PBE0 run on tenorite (cupric oxide) finished: theoretical smallest direct gap = 3.58 eV
GW (G0W0@r2SCAN) run on NbVO₄ in I4₁md, tetragonal finished: theoretical smallest direct gap = 0.85 eV, theoretical band gap with SOC = 0.82 eV, Z(VBM) = 0.57, quasiparticle renormalization factor Z at the CBM = 0.59
GW (G0W0@r2SCAN) run on Cu₂Ga₂Te₃Se in C2, monoclinic finished: theoretical smallest direct gap = 1.35 eV, theoretical band gap with SOC = 1.22 eV, theoretical lowest direct bandgap including spin-orbit interaction = 1.22 eV
r2SCAN run on InAlIrO6 in P-31c finished: theoretical smallest direct gap = 0.69 eV, theoretical band gap with SOC = 0.52 eV
HSE06 run on RbOsOBr₄ in C2/m, monoclinic finished: theoretical smallest direct gap = 0.60 eV
HSE06 run on NaSr₂CeF₈ in I4̄m2, tetragonal finished: theoretical smallest direct gap = 4.78 eV
GW (G0W0@r2SCAN) run on La₂O₂Te (lanthanum oxytelluride) in I4/mmm, tetragonal finished: theoretical smallest direct gap = 3.54 eV, theoretical band gap with SOC = 3.09 eV, theoretical lowest direct bandgap including spin-orbit interaction = 3.28 eV
GW (G0W0@r2SCAN) run on BaAu₂S₂ in I4₁/amd, tetragonal finished: theoretical smallest direct gap = 2.98 eV; vs measured: band gap 2.49 eV